Calculated properties

Compound  Symmetry  Method  Result  experiment
B20 PtAl  P2_13  revPBE  lattice parameter a 4.937 Å  a = 4.863 Å (FeSi type, powder XRD with LaB6 standard)
monoclinic samaria  -  vdW-DF-cx  lattice parameter a 14.129 Å; b-axis length 3.605 Å; lattice constant c 8.826 Å; unit cell parameter beta 99.74 degrees  a = 14.16, b = 3.621, c = 8.84 Å (powder X-ray diffraction, on the paper's own axes)
stannite copper cadmium tin selenide  -  LAK  lattice parameter a 5.965 Å; lattice constant c 11.694 Å  a = 5.834 Å (tetragonal)
cubic carbon (C)  Fd-3m  MS2  lattice parameter a 3.551 Å  a = 3.6 Å (diamond)
BeTe  F-43m  PBE+D3  lattice parameter a 5.582 Å  a = 5.626 Å (sphalerite, 298 K)
Heusler Rh2MnSn  -  LAK  lattice parameter a 6.365 Å  a = 6.252 Å (L21, 298 K)
orthorhombic CsGdHgSe3  Cmcm  r²SCAN+D3  lattice parameter a 4.274 Å; b-axis length 15.858 Å; lattice constant c 11.105 Å  a = 4.238, b = 15.73, c = 11.011 Å (153 K, diffraction, on the paper's own axes)
hcp terbium  P6_3/mmc  PBE+D3  lattice parameter a 3.570 Å; lattice constant c 5.604 Å  a = 3.6, c = 5.69 Å (hcp, 298 K)
pyrite-type platinum diantimonide  -  revPBE+D3  lattice parameter a 6.434 Å  a = 6.442 Å (diffraction)
rock-salt ThN  Fm-3m  r²SCAN-L  lattice parameter a 5.174 Å  a = 5.167 Å (X-ray diffraction)
tetragonal palladium(II) selenide (PdSe)  P4_2/mbc  LAK  lattice parameter a 11.949 Å; lattice constant c 7.207 Å  a = 11.565, c = 6.998 Å (153 K, diffraction)
α-beryllium chloride  -  r²SCANh  lattice parameter a 5.407 Å; b-axis length 10.074 Å; lattice constant c 5.224 Å  a = 5.285, b = 9.807, c = 5.227 Å (diffraction, on the paper's own axes)
rhombohedral K2Ca(CO3)2  R-3m  RPBE  lattice parameter a 5.523 Å; lattice constant c 19.509 Å  a = 5.387, c = 18.16 Å (diffraction)
AlB2-type yttrium diboride  -  r²SCAN  lattice parameter a 3.300 Å; lattice constant c 3.862 Å  a = 3.298 Å (AlB2 type)
CdIn2S4  Fd-3m  BEEF-vdW  lattice parameter a 11.067 Å  a = 10.797 Å (spinel)
LiZnP  F-43m  r²SCAN+D4  lattice parameter a 5.683 Å  a = 5.76 Å
monoclinic LiYbW2O8  P2/c  B3LYP  lattice parameter a 4.994 Å; b-axis length 6.023 Å; lattice constant c 10.955 Å; unit cell parameter beta 115.31 degrees  -
LuPd3  Pm-3m  r²SCAN  lattice parameter a 4.055 Å  a = 4.029 Å (diffraction)
Bi4Si3O12  I-43d  r²SCAN  lattice parameter a 10.311 Å  a = 10.3 Å (eulytite, neutron diffraction)
orthorhombic Cs2CdSn3Se8  P2_12_12_1  r²SCAN  lattice parameter a 8.051 Å; b-axis length 13.147 Å  a = 7.934, b = 12.734, c = 18.539 Å (293 K, diffraction, on the paper's own axes)
1T-germanium diiodide  -  vdW-DF-cx  lattice parameter a 4.199 Å; lattice constant c 6.841 Å  a = 4.245 Å (CdI2 type)
weissbergite (thallium antimony sulfide)  -  r²SCAN-L  lattice parameter a 6.263 Å; b-axis length 6.485 Å; lattice constant c 11.938 Å; angle between the b and c axes 101.04 degrees; unit cell parameter beta 98.08 degrees; interaxial angle gamma 104.05 degrees  a = 6.123, b = 6.293, c = 11.838 Å (on the paper's own axes)
orthorhombic Dy4GaSbS9  Aea2  BLYP  lattice parameter a 13.777 Å; b-axis length 14.272 Å; lattice constant c 14.605 Å  a = 13.476, b = 13.81, c = 14.011 Å (293 K, diffraction, on the paper's own axes)
L10 PtHg  -  LAK  lattice parameter a 3.092 Å; lattice constant c 3.998 Å  a = 2.971, c = 3.825 Å (diffraction)
dwornikite (NiSO4·H2O)  -  vdW-DF3-opt2  lattice parameter a 6.751 Å; b-axis length 7.652 Å; lattice constant c 7.382 Å; unit cell parameter beta 117.26 degrees  a = 6.829, b = 7.605, c = 7.463 Å (monoclinic kieserite type (alpha), single crystal, 293 K, C2/c setting, single-crystal XRD, on the paper's own axes)
BeAl6O10  P21/c  DFT-LDA  lattice parameter a 8.855 Å; b-axis length 13.718 Å; lattice constant c 9.486 Å; unit cell parameter beta 90.03 degrees  -
tetragonal HfAg  P4/nmm  r²SCAN+rVV10  lattice parameter a 3.410 Å; lattice constant c 6.555 Å  -
Pb4Ga4GeS12  P-421c  GGA-PBE  lattice parameter a 12.959 Å; lattice constant c 6.284 Å  a = 12.673, c = 6.128 Å (tetragonal)
kamiokite (Fe2Mo3O8)  -  DFT-LDA  lattice parameter a 5.708 Å; lattice constant c 9.606 Å  a = 5.775, c = 10.064 Å (hexagonal polar, 1.7 K, neutron powder diffraction)
rock-salt barium oxide  -  revTPSS  lattice parameter a 5.542 Å  a = 5.539 Å (298 K, stoichiometric, X-ray back-reflection camera)
tetragonal Cu4O3  I4_1/amd  GGA-PBE  lattice parameter a 5.926 Å; lattice constant c 9.870 Å  a = 5.837, c = 9.932 Å
cubic Laves phase ZrFe2  -  r²SCANh  lattice parameter a 7.181 Å  a = 7.075 Å (polycrystal, powder XRD)